Simulation summary

Formula & Symmetry & Case & Theory & Remark & Result & experiment \\
\hline
AuV$_8$ & I4/mmm, No. 139 & -2% biaxial strain in the (001) plane & r2SCAN & - & density of states within about 0.2 eV of the Fermi level 0.930 states/eV per atom; energy relative to the unstrained cell 9.866 meV/atom; mean in-plane stress, positive in tension -6.012 GPa & - \\
PbCuF$_6$ & R-3, No. 148 & - & r2SCAN & without LO-TO splitting & highest zone-center phonon 475 cm-1 & - \\
CdZnBe$_2$Se$_4$ & I-4, No. 82 & - & mBEEF & - & formation energy -0.77 eV/atom & - \\
In$_4$GaAs$_3$Sb$_2$ & R3m, No. 160 & - & PET-MAD-S 1.6 (machine-learned potential) & - & volume 29.8 Å³/atom & - \\
MgNi2Sb & Fm-3m & - & optB88-vdW & - & formation energy -0.23 eV/atom & - \\
ZnCsSbBr$_5$Cl & P1, No. 1 & - & HSE06 & doubtful: it includes the strain energy of another functional's geometry & energy of mixing from CsZnSbCl6 and CsZnSbBr6 in the P312 structure 0.029 meV/atom & - \\
Ge$_6$Se$_2$Te$_3$S & C2, No. 5 & - & sX-LDA & - & theoretical band gap 0.28 eV & - \\
Au$_5$Cu & Cmmm, No. 65 & - & LDA & - & theoretical band gap 0.00 eV & - \\
FeMn$_2$Ge & F-43m, No. 216 & - & PBEsol+DMFT & - & largest lasting moment of a d shell in the paramagnet 2.494 μB; largest instantaneous moment of a d shell 2.885 μB & - \\
Sr$_2$GeO$_4$ & I4/mmm, No. 139 & +0.5% biaxial strain in the (001) plane & PBEsol & - & energy relative to the unstrained cell 0.364 meV/atom; mean in-plane stress, positive in tension 1.123 GPa & - \\
MgBaSe$_2$ & R3m, No. 160 & - & r2SCAN & - & electron effective mass 0.72 m_e & - \\
Al$_3$CuCa$_2$ & R-3m, No. 166 & - & HSE06 & - & theoretical band gap 0.00 eV & - \\
Ti3Mo2 & R-3m & - & SevenNet-0 (machine-learned potential) & - & lowest optical phonon at the zone centre (negative if imaginary) 81.73 cm⁻¹ & - \\
baddeleyite-type NbNO & P21/c & +0.5% biaxial strain in the (010) plane & PET-OMat-S+D3(BJ) (machine-learned potential) & - & volume 11.0 Å³/atom & unstrained NbNO (P21/c): volume 10.65 Å³/atom (diffraction) \\
WMo$_2$Cr$_3$B$_6$ & C2, No. 5 & on the lattice of Ta3Mo2WB6 & HSE06 & - & density of states within about 0.4 eV of the Fermi level 0.433 states/eV per atom & - \\
AlB2N3 & P3m1 & +2% biaxial strain in the (11-20) plane & r2SCAN & - & volume 7.6 Å³/atom & - \\
chalcopyrite AgInSe2 & I-42d & -4.5% uniaxial strain along [110], other dimensions held & r²SCAN+D4 & - & energy relative to the unstrained cell 13.67 meV/atom; uniaxial stress, positive in tension -3.525 GPa & - \\
Al$_3$CoTa$_2$ & R-3m, No. 166 & +1% uniaxial strain along [11-20] & SevenNet-l3i5 (machine-learned potential) & without LO-TO splitting & highest zone-center phonon 586 cm-1 & - \\
AlNaCs$_2$Br$_3$F$_3$ & Fmm2, No. 42 & - & r²SCAN+D3(BJ) & - & theoretical band gap 4.55 eV & - \\
Sn$_2$ZrS$_2$Se$_4$ & P3m1, No. 156 & -2.4% uniaxial strain along [0001] & r²SCAN+D3(BJ) & - & lattice constant a 3.773 Å; lattice constant c 17.89 Å; density 5.337 g/cm³; mean distance to the nearest neighbour 2.646 Å; shortest distance from S to its first shell of neighbours 2.569 Å; longest distance from S to its first shell of neighbours 2.604 Å & - \\
thortveitite-type In2Ge2O7 & C2/m & +1% biaxial strain in the (001) plane & PBEsol & - & lowest optical phonon at the zone centre (negative if imaginary) -50.82 cm⁻¹; mean electronic relative permittivity 4.024; long-wavelength refractive index (mean over directions) 2.006 & - \\
ordered CuTe$_{0.5}$S$_{0.5}$ & Cmc2$_1$, No. 36 & on the lattice of Ag2TeS & AM05 & doubtful: a control may not isolate what it is meant to, or may not be quite as described & density of states within about 0.2 eV of the Fermi level 0.238 states/eV per atom & - \\
PdPtTa$_2$ & Cmmm, No. 65 & +1% biaxial strain in the (001) plane & LAK & - & density of states within about 0.2 eV of the Fermi level 0.606 states/eV per atom; mean Fermi velocity 5.521 10⁵ m/s; mean in-plane stress, positive in tension 4.484 GPa & - \\
MoWTaHf & Cmm2, No. 35 & - & PBEsol+DMFT & - & theoretical band gap 0.00 eV & - \\
Sr2Au & Fm-3m & - & PBEsol & without LO-TO splitting & highest zone-center phonon 124 cm-1 & - \\
MoV$_2$ & P-3m1, No. 164 & - & PBEsol & - & lowest optical phonon at the zone centre (negative if imaginary) 221.4 cm⁻¹; resistivity from phonons at 300 K (in the basal plane) 14.05 μΩ cm; resistivity from phonons at 300 K (along c) 15.94 μΩ cm; electron-phonon coupling constant λ 0.538; electrons' mean free path at 300 K 4.610 nm & - \\
MnPt8 & I4/mmm & - & LDA & doubtful: it includes the strain energy of another functional's geometry & formation energy -0.09 eV/atom & - \\
Ta2SiC & R-3m & on the lattice of Ta2GaC & HSE06 & - & theoretical band gap 0.00 eV & - \\
Sc2In3AlN6 & Cmmm & - & SCAN & doubtful: it includes the strain energy of another functional's geometry & formation energy -0.83 eV/atom & - \\
CsLiTeBrCl5 & P1 & - & PBEsol & doubtful & hole mass (harmonic mean over directions) 8.364 m_e & - \\
ZnCdMgO$_3$ & P3m1, No. 156 & - & PBEsol & - & electron effective mass 0.16 m_e & - \\
GaInTe & P3m1, No. 156 & +2% uniaxial strain along [0001] & r2SCAN & - & lowest optical phonon at the zone centre (negative if imaginary) 64.69 cm⁻¹ & - \\